Compound	Space group	System	observed	Method	Remark	Result
Fr₂CdTe₂	Ibam	-	-	TASK	-	calculated minimum direct band gap 3.418 eV
Mg₂CdZn₃O₆	P3m1	biaxially strained by +1.6% in the (101̄0) plane	-	hybrid DFT (HSE06)	-	calculated minimum direct band gap 2.794 eV
Al₃NAs₂	I4̄m2	+0.75% axial strain in the [110] direction	-	GLLB-SC	-	calculated minimum direct band gap 1.186 eV
cadmium metasilicate	Ibam	-	CdSiO3 (P21/c): band gap = 5.1 eV (powder, 10 K, synchrotron UV-VUV luminescence excitation edge)	GW (G0W0@r2SCAN)	-	calculated minimum direct band gap 5.066 eV
PNO₂F₆	C2/m	under an applied pressure of 3 GPa	-	PBEsol+D3(BJ)	-	calculated minimum direct band gap 3.288 eV
GeSi2C3	Cm	-1% biaxial strain in the (001) plane	-	DFT (r2SCAN)	-	calculated minimum direct band gap 2.212 eV
Ba₂PbF₆	Immm	biaxially strained by -0.8% in the (010) plane	-	hybrid DFT (HSE06)	-	calculated minimum direct band gap 6.801 eV; strain energy per atom 0.780 meV atom⁻¹; average in-plane stress (tensile positive) -0.820 GPa
In₄AlP₄Sb	Imm2	-	-	hybrid DFT (HSE06)	-	calculated minimum direct band gap 1.002 eV
K₆Ag₂IBr₃	C2	-	-	HISS	-	calculated minimum direct band gap 2.370 eV; G_Hill 6.07 GPa; E_VRH 15.37 GPa; ν (Hill average) 0.265; polycrystalline longitudinal sound velocity 2.613 km/s; polycrystalline transverse sound velocity 1.477 km/s
HgCd3STe3	P3m1	on the lattice of HgZn3STe3	-	hybrid DFT (HSE06)	-	calculated minimum direct band gap 0.787 eV
Pb₅S₃Se₂	R3̄m	-4.5% axial strain in the [0001] direction	-	CAM-B3LYP	-	calculated minimum direct band gap 3.118 eV; strain energy per atom 10.41 meV atom⁻¹; stress along the uniaxial loading direction (positive for tension) -2.490 GPa
Rb₂Na₂TiTe₄	C222	-	-	hybrid DFT (HSE06)	-	calculated minimum direct band gap 2.210 eV
bismuth copper oxysulfide	P4/nmm	-	band gap = 1.1 eV (tetragonal ZrCuSiAs type, powder, 300 K, UV-Vis diffuse reflectance)	GW (G0W0@r2SCAN)	-	calculated minimum direct band gap 1.117 eV
Sb₂Se₂Te	R3m	-	-	DFT (LDA)	-	calculated minimum direct band gap 0.448 eV
In₃AlSb₄	I4̄2m	-	-	r2SCAN+D3(BJ)-ATM	-	calculated minimum direct band gap 0.590 eV
MgY₂SiN₄	I4̄2m	-	-	HISS	-	calculated minimum direct band gap 3.924 eV
delta-gallium selenide	P6₃mc	+1% axial strain in the [112̄0] direction	GaSe (P63mc): band gap = 2.3 eV (film, 3 layers, 77 K, scanning tunnelling spectroscopy)	evGW0@r2SCAN	-	calculated minimum direct band gap 2.118 eV
Na₂CaCl₄	C2/m	-	-	hybrid DFT (HSE06)	-	calculated minimum direct band gap 6.481 eV; G_Hill 6.73 GPa; E_VRH 17.97 GPa; ν (Hill average) 0.335; polycrystalline longitudinal sound velocity 3.644 km/s; polycrystalline transverse sound velocity 1.815 km/s
SrCaZnAs₂	Cmc2₁	-	-	DD-r2SCANH	-	calculated minimum direct band gap 1.664 eV
Cu2GeSSe2	Cmc21	-	-	hybrid DFT (HSE06)	-	calculated minimum direct band gap 0.999 eV
ZrSn2S5Se	P3m1	-	-	HSEsol	-	calculated minimum direct band gap 1.979 eV
CaMgSe₂	P4/mmm	biaxially strained by -1.5% in the (100) plane	-	hybrid DFT (HSE06)	-	calculated minimum direct band gap 2.243 eV
RhAsSe	P2₁3	biaxially strained by -1.5% in the (111) plane	-	hybrid DFT (HSE06)	-	calculated minimum direct band gap 1.900 eV
MgZnHfTiN₄	P2/m	biaxially strained by -1.2% in the (001) plane	-	B1WC	-	calculated minimum direct band gap 1.877 eV
Cu₂Al₂SeSTe₂	C2	uniaxially strained by +3% along [010], zero transverse strain	-	hybrid DFT (HSE06)	-	calculated minimum direct band gap 1.771 eV
BiGeSbSe₄	R3m	-	-	r2SCAN+rVV10	-	calculated minimum direct band gap 0.332 eV
Cd₂SiS₄	I4̄2m	+2% axial strain in the [100] direction	-	r2SCANh	-	calculated minimum direct band gap 3.628 eV
Cs₂AgRhF₆	Fm3̄m	-	-	r2SCAN-L	-	calculated minimum direct band gap 1.665 eV
Ga₂AlN₃	I4̄m2	-	Ga2AlN3 (alloy, P63mc): band gap = 4.09 eV (film, photoluminescence peak)	LC-ωPBE	-	calculated minimum direct band gap 9.296 eV
Ba₂TiSnO₆	Fm3̄m	under an applied pressure of 1.5 GPa	-	hybrid DFT (HSE06)	-	calculated minimum direct band gap 4.700 eV
CsRbCdZn2O4	Cm	-	-	DFT (LDA)	-	calculated minimum direct band gap 1.474 eV
GaB₃N₃As	R3m	-	-	HISS+SOC	doubtful	calculated minimum direct band gap 1.435 eV